First-principles data

GW (G₀W₀@PBE) gives Ge5Si (P3m1) (biaxially strained by +1% in the (0001) plane) (remark: doubtful: the step to a band edge, which was taken from another method's bands, may not hold here) a theoretical band gap of 0.34 eV. In the lab, C (Fd-3m) shows a volume of 5.67 Å³/atom (diffraction). WC gives cubic diamond (C) a volume of 5.8 Å³ per atom. PBEsol gives La6AgIn (P-6m2) an elastic constant C44 of 9.18 GPa. Experiment gives PbSnO3 (Fd-3m) a band gap of 2.8 eV (powder, UV-vis diffuse reflectance). HSE03 predicts that PbSnO3 (P4mm) has a theoretical smallest direct gap of 2.985 eV. PBE gives SrPbS3 (R3m) a density of states within about 0.2 eV of the Fermi level of 0.273 states/eV per atom. PBE gives LuY2Ni3Sb3 (P3m1) (ε_[11-20] = -1%, uniaxial) an energy relative to the unstrained cell of 0.942 meV/atom and a uniaxial stress, positive in tension of -1.399 GPa. CHGNet 0.3.0 (machine-learned potential) gives Ta2NbSi6 (C222) a volume of 14.7 Å³ per atom. GLLB-SC gives Al4Sb3P (P-43m) a theoretical smallest direct gap of 1.724 eV. PBE+U predicts that Ca4Fe6MoO16 (Fmm2) has a formation energy of -2.24 eV per atom. PBE gives Ta2Si3C5 (P3m1) (ε_[0001] = +0.75%, uniaxial) a mean transverse strain of -0.177 %. PBE predicts that BaSrCuO3 (Imm2) (biaxially strained by +1% in the (001) plane) has a lattice constant a of 3.752 Å, a lattice constant b of 4.138 Å, a lattice constant c of 12.86 Å, a density of 5.598 g/cm³, a mean distance to the nearest neighbour of 2.181 Å and a shortest distance from O to its first shell of neighbours of 1.920 Å. PBE+D3(BJ) predicts that ZrPtS2Se2 (P3m1) has a formation energy of -0.99 eV per atom.